First-principles data

Formula; Symmetry; Case; Theory; Remark; Result; experimental value
magnesium aluminum antimonide Mg4AlSb; No. 166; (11-20) face, 7.0 Å film; LDA; -; work function 4.1 eV; -
titanium tantalum vanadium oxide Ti2TaVO8; No. 1; -; PBEsol; doubtful: it includes the strain energy of another functional's geometry; formation energy -2.9 eV/atom; -
monoclinic GaAlO3; C2/m; (100) surface, 11.8 Å film; LDA; -; electron affinity 4.3 eV; -
KLuS2; R-3m; -; r²SCAN; -; computed band gap 2.7 eV; optical gap = 4.03 eV (at room temperature, by photoluminescence excitation, on Eu-doped single-crystalline platelets)
cobalt manganese tungsten phosphide Co4Mn3WP4; No. 6; -; PBE; -; "mean distance from W to its 15 nearest neighbours 2.740 Å; mean distance from Mn to its 15 nearest neighbours 2.719 Å"; -
strontium silver oxide Sr2AgO4; No. 139; (001) face, 12.5 Å film; vdW-DF; doubtful; surface energy 0.8 J/m2; -
scandium aluminum indium nitride Sc4AlInN6; No. 8; -; PBEsol; -; "hole mass (harmonic mean over directions) 0.466 m_e; energy of mixing from Sc2AlN3 and Sc2InN3 in the C2/m structure 4.391 meV/atom"; -
Al4P2S3; No. 187; -; PET-OMAD-S (machine-learned potential); -; formation energy -0.5 eV/atom; -